tetragonal intermetallic Nb2Co3 (space group #139) by r2SCAN (remark: doubtful: a missing or small moment may come from starting with too little spin, or none) -> cell volume per atom 13.3 A^3/atom
Sn4Ge4SeSTe6 (space group Pm), -1% biaxial strain in the (001) plane by PET-OMAD-S (machine-learned potential) -> cell volume per atom 26.9 A^3/atom
VZrCN (space group P4mm) by r2SCAN -> cell volume per atom 10.9 A^3/atom
triclinic Ge3AsO4F3 (space group #1) by PBEsol -> cell volume per atom 17.5 A^3/atom
In2O3 (space group Cmcm) by r2SCAN -> cell volume per atom 11.9 A^3/atom [experiment: In2O3 (R-3c): volume 12.61 Å³/atom (diffraction)]
MoPd8 (space group I4/mmm), -0.75% biaxial strain in the (001) plane by PBEsol -> cell volume per atom 14.5 A^3/atom
hexagonal intermetallic ScNi5 (space group #191) by PBEsol -> cell volume per atom 12.3 A^3/atom [experiment: volume 12.34 Å³/atom (diffraction)]
orthorhombic C4H16Cl6N2Pt (space group #71), 8 GPa by PET-MAD-S 1.6+D3(BJ) (machine-learned potential) -> cell volume per atom 9.6 A^3/atom